At the DFT (r2SCAN) level, tetragonal Sc₃Cu₂Hg (space group P4/mmm, No. 123) shows a density of states within about 0.2 eV of the Fermi level of 0.608 states/eV per atom, a shear modulus (Hill average) of 44.90 GPa, a Young's modulus (Hill average) of 116.0 GPa, an elastic constant C11 of 135.8 GPa, an elastic constant C12 of 67.77 GPa and an elastic constant C13 of 72.93 GPa. At the DFT-LDA level, rhombohedral Sn₃Cu₂AgS₈ (space group R3̄m, No. 166) shows a computed band gap of 0.00 eV. According to MS-PBEl, trigonal ordered Ti₁.₅Zr₀.₅InC (space group P3̄m1, No. 164) (remark: doubtful: it includes the strain energy of another functional's geometry) has a formation energy of -0.73 eV/atom. At the hybrid DFT (HSE06) level, orthorhombic Ca₃ScNSb₂ (space group Immm, No. 71) (+1% [010] uniaxial strain, lateral dimensions fixed) shows a computed band gap of 0.41 eV. According to DFT (PBEsol), monoclinic Al₅BP₆ (space group C2/m, No. 12) has a volume of 15.5 Å³/atom. At the rVV10 level, C6H10N2O4 (space group Ibam) shows a volume of 8.0 Å³/atom. As measured, it has a volume of 8.17 Å³/atom (293 K, diffraction). According to DFT (PBEsol), orthorhombic Fe₃Pd₃Mn₂ (space group Pmmm, No. 47) (under biaxial strain of -0.8% in the (001) plane) (remark: not the ground state) has a volume of 13.2 Å³/atom. At the DFT-LDA level, monoclinic NbMn₂Te₆ (space group C2/m, No. 12) shows a density of states within about 0.2 eV of the Fermi level of 0.525 states/eV per atom, a spin polarisation near the Fermi level of -43.90 % and a largest spin moment on one atom of 2.334 μB. At the DFT (r2SCAN) level, cubic Mg₂Cu (space group Fm3̄m, No. 225) shows a formation energy of 0.11 eV/atom. As measured, Mg2Cu (Fddd) has a formation enthalpy of -29 kJ/mol (by calorimetry). According to DFT (PBEsol), orthorhombic ordered Cs₁.₅Li₀.₅PdH₂ (space group Amm2, No. 38) (remark: doubtful) has a mean electronic relative permittivity of 7.404 and a long-wavelength refractive index (mean over directions) of 2.721. At the DFT (r2SCAN) level, orthorhombic In₄GaScN₆ (space group Pmm2, No. 25) shows a volume of 14.7 Å³/atom. At the hybrid DFT (HSE06) level, PtPd2Au (space group P4/mmm) shows a formation energy of -0.05 eV/atom. At the hybrid DFT (HSE06) level, monoclinic Zn₂Sb₂O₇ (space group C2/m, No. 12) (under uniaxial strain of -1.2% in the [001] direction) shows a computed band gap of 3.45 eV. According to DFT (PBEsol), tetragonal FeCo₄In₅ (space group P4/mmm, No. 123) has a lattice constant a of 3.056 Å, a lattice constant c of 15.79 Å, a density of 9.745 g/cm³ and a mean distance to the nearest neighbour of 2.668 Å. According to DFT (r2SCAN), tetragonal NaLaSn₂O₆ (space group P4/mmm, No. 123) has a density of 6.220 g/cm³, a mean distance to the nearest neighbour of 2.175 Å, a lattice constant a of 4.025 Å, a lattice constant c of 8.162 Å and a mean distance from the Sn site to its 6 nearest neighbours of 2.035 Å. At the DFT-LDA level, WC (space group P4/nmm) (remark: doubtful: it includes the strain energy of another functional's geometry) shows a formation energy of 0.18 eV/atom. When WC (α, P-6m2) is measured, the formation enthalpy is -9.67 kcal/mol (298.15 K). At the hybrid DFT (HSE06) level, Sc6AsN5 (space group P31m) (-0.5% biaxial strain in the (0001) plane) shows a computed band gap of 2.75 eV. At the SevenNet-l3i5 (machine-learned potential) level, PbHgSTe (space group I-4m2) shows a lowest optical phonon at the zone centre (negative if imaginary) of -102.1 cm⁻¹. At the r²SCAN+D3(BJ)-ATM level, triclinic C₁₀H₈Cl₂AuI₂N₂ (space group P1̄, No. 2) shows a volume of 13.9 Å³/atom. At the MACE-MPA-0 (machine-learned potential) level, HfTiNi2Ge4 (space group P4mm) (remark: without LO-TO splitting) shows a highest zone-center phonon of 253 cm-1. At the SevenNet-0 (machine-learned potential) level, La2Pd4Ga3Si (space group P-4m2) shows a bulk modulus of 98 GPa. According to PBEsol+SOC, tetragonal CrRh₄ (space group I4/m, No. 87) (remark: doubtful: the run may have ended in a false, metastable or unconverged electronic or spin state) has a density of states within about 0.2 eV of the Fermi level of 1.396 states/eV per atom and a largest spin moment on one atom of 0.001 μB. According to DFT (r2SCAN), hexagonal CaAgAs (space group P6₃mc, No. 186) has a bulk modulus of 56 GPa. According to mBEEF, tetragonal NiGaSe₂ (space group P4̄m2, No. 115) (under an applied pressure of 1.5 GPa) has a density of states within about 0.2 eV of the Fermi level of 0.655 states/eV per atom and a mean Fermi velocity of 2.942 10⁵ m/s. At the r²SCAN+rVV10 level, monoclinic ordered ZrPtTe₁.₅Se₂.₅ (space group Pm, No. 6) (under uniaxial strain of +1.6% in the [010] direction) shows a density of states within about 0.4 eV of the Fermi level of 0.189 states/eV per atom, an energy relative to the unstrained cell of 2.102 meV/atom and a uniaxial stress, positive in tension of 1.633 GPa. According to DFT (PBEsol), tetragonal VFeCoGe (space group P4mm, No. 99) has an elastic constant C12 of 232.4 GPa, an elastic constant C13 of 156.3 GPa, an elastic constant C33 of 409.2 GPa, an elastic constant C44 of 73.21 GPa, a largest spin moment on one atom of 0.871 μB and a Poisson's ratio (Hill average) of 0.387. According to DFT (PBEsol), hexagonal Al₂LiAgO₄ (space group P6̄m2, No. 187) (remark: doubtful) has a hole mass (harmonic mean over directions) of 2.124 m_e. According to SCAN, tetragonal Ca₂Au₄GaGe₃ (space group P4̄m2, No. 115) (remark: doubtful: the average over energy may be far from the value at the Fermi level itself, and can even change the other way) has a density of states within about 0.2 eV of the Fermi level of 0.388 states/eV per atom. According to DFT-LDA, monoclinic BaSF (space group C2/m, No. 12) has a formation energy of -3.05 eV/atom. At the vdW-DF2 level, tetragonal ordered Ti₃In₀.₅Ga₀.₅N (space group P4/mmm, No. 123) (remark: doubtful: the average over energy may be far from the value at the Fermi level itself, and can even change the other way) shows a density of states within about 0.2 eV of the Fermi level of 1.079 states/eV per atom. At the DFT (PBEsol) level, rhombohedral LaSiO (space group R3̄m, No. 166) shows a volume of 19.6 Å³/atom. At the hybrid DFT (HSE06) level, MgLi2SiTe4 (space group I-42m) shows a computed smallest direct gap of 2.285 eV and a median energy of the optical transitions of 5.993 eV.